Computed values

[PBEsol] Ag2MgZrSeS3 (space group Pm) (remark: doubtful): εs = 33.6
[PBEsol+SOC] PuPt (space group Cmcm, orthorhombic): density of electronic states g(E) within roughly 0.2 eV on either side of the Fermi level = 3.119 states/eV per atom, largest atomic spin magnetic moment = 4.647 μB, magnitude of the largest atomic orbital magnetic moment = 2.678 μB
[PBEsol+D3(BJ)] C18H12N4 (space group P-1, triclinic), at 1.5 GPa (remark: doubtful): hole effective mass (harmonic mean over directions) = 0.662 mₑ
[SevenNet-l3i5 (machine-learned potential)] BaCa2NP (space group P4/mmm): elastic stiffness c44 = 23.32 GPa, Poisson's ratio νH in the Hill approximation = 0.222, polycrystalline longitudinal elastic wave velocity vl = 5.248 km/s, vt (polycrystal) = 3.137 km/s, Debye temperature derived from elastic moduli = 352.6 K
[SevenNet-l3i5 (machine-learned potential)] Rb2ZnCl2Br2 (space group I4/mmm, tetragonal): lowest zone-center optical phonon frequency (negative if imaginary) = -54.65 cm-1
[r²SCAN] ordered Hg0.5Mg0.5Se0.5Te0.5 (space group R3m, rhombohedral): lowest zone-center optical phonon frequency (negative if imaginary) = 25.33 cm-1
[r²SCAN] LaRhP (space group P63/mmc, hexagonal): lowest zone-center optical phonon frequency (negative if imaginary) = 42.77 cm-1
[PBEsol] Ru5NiCu4 (space group P3m1): mean atomic volume = 12.5 A^3/atom
[OFR2] SrAg2Al2 (space group P4/nmm) (remark: doubtful): density of electronic states g(E) within roughly 0.2 eV on either side of the Fermi level = 0.503 states/eV per atom
[PET-MAD-S 1.6 (machine-learned potential)] Al2O3 (space group Pnma, orthorhombic): mean atomic volume = 10.6 A^3/atom; vs measured: Al2O3 (R-3c): volume = 8.47 Å³/atom (300 K, diffraction)
[PET-OMAD-S (machine-learned potential)] RuRh8 (space group I4/mmm, tetragonal): bulk modulus K = 280 GPa
[HSE06] NbIr3Ga2 (space group P4/mmm, tetragonal), at 5 GPa (remark: doubtful): vt (polycrystal) = 2.865 km/s, Debye temperature derived from elastic moduli = 394.7 K